[B3PW91] alpha-plumbous oxide (space group P4/nmm), under biaxial strain of -1.5% in the (110) plane: computed Eg (direct) = 3.581 eV [experiment: unstrained PbO (P4/nmm): smallest direct gap = 2.84 eV (300 K, optical absorption)]
[HSE06] VHfTa2N4 (space group P4mm) (remark: doubtful: it includes the strain energy of another functional's geometry): formation energy from the elements = -1.16 eV atom⁻¹
[rVV10] vanadium(V) sulfide (V2S5) (space group P2_1/m), under biaxial strain of +1% in the (001) plane: total energy per atom referenced to zero strain = 1.048 meV/atom, mean in-plane normal stress in the tension-positive convention = 0.818 GPa
[SevenNet-0+D3(BJ) (machine-learned potential)] Zn3Be2Se4Te (space group R3m) (remark: without LO-TO splitting): highest-frequency Γ mode without LO–TO splitting = 528 cm-1
[Vashishta (force field)] carborundum (SiC) (space group P3m1), under uniaxial strain of +3% in the [11-20] direction, other dimensions fixed (remark: without LO-TO splitting): highest-frequency Γ mode without LO–TO splitting = 989 cm-1 [experiment: unstrained SiC (3-layer polytype, F-43m): highest zone-centre phonon = 795 cm⁻¹ (Raman)]
[PBEsol] GaMg2Si (space group Amm2), uniaxially strained by -2.25% along [100]: min. optical phonon freq. at Γ (imag. as negative) = 119.2 cm-1
[optB86b-vdW] Rh3NiMn2Sc2 (space group Fmmm) (remark: doubtful: it includes the strain energy of another functional's geometry): energy of mixing ΔE_mix (reference states: ScMnRh2 and ScMnNi2, both in space group P4/mmm) = 1.700 meV/atom
[HSE06] ordered Mg0.2Cd0.4Hg0.4Te (space group Imm2): a = 4.635 Å, b = 4.635 Å, cell length c = 32.60 Å, mass density = 6.109 g/cm^3, ⟨dNN⟩ = 2.828 Å
[r2SCAN] PbAlRe (space group P4/nmm): mass density = 11.97 g/cm^3, ⟨dNN⟩ = 2.730 Å, a = 3.257 Å, cell length c = 10.99 Å, mean distance d_avg of the 10 nearest atoms from the Pb site = 3.207 Å
[PET-OMAD-S (machine-learned potential)] LaPdGaSn (space group R3m): GH = 27.83 GPa, E_VRH = 74.40 GPa, elastic stiffness coefficient c11 = 139.2 GPa, elastic stiffness coefficient c12 = 68.45 GPa, elastic stiffness coefficient c13 = 58.29 GPa, elastic stiffness coefficient c33 = 76.58 GPa
[PET-OMat-S (machine-learned potential)] Ga6P2AsSb3 (space group P3m1) (remark: without LO-TO splitting): highest-frequency Γ mode without LO–TO splitting = 336 cm-1
[MACE-MPA-0 (machine-learned potential)] AgLiZr (space group P4/nmm): volume per atom = 18.8 Å3/atom
[PET-MAD-S 1.6+D3(BJ) (machine-learned potential)] Ba2CN2Br2 (space group C2/m), under biaxial strain of -0.5% in the (001) plane: total energy per atom referenced to zero strain = 0.204 meV/atom, mean in-plane normal stress in the tension-positive convention = -0.238 GPa
[r2SCAN] TaSnGe2 (space group P3m1): volume per atom = 23.7 Å3/atom
[MS2] PbTa2 (space group I4/mmm), under biaxial strain of -1.2% in the (110) plane: volume per atom = 19.1 Å3/atom
[PET-MAD-S 1.6 (machine-learned potential)] BeMgSi2P4 (space group I-4) (remark: without LO-TO splitting): highest-frequency Γ mode without LO–TO splitting = 521 cm-1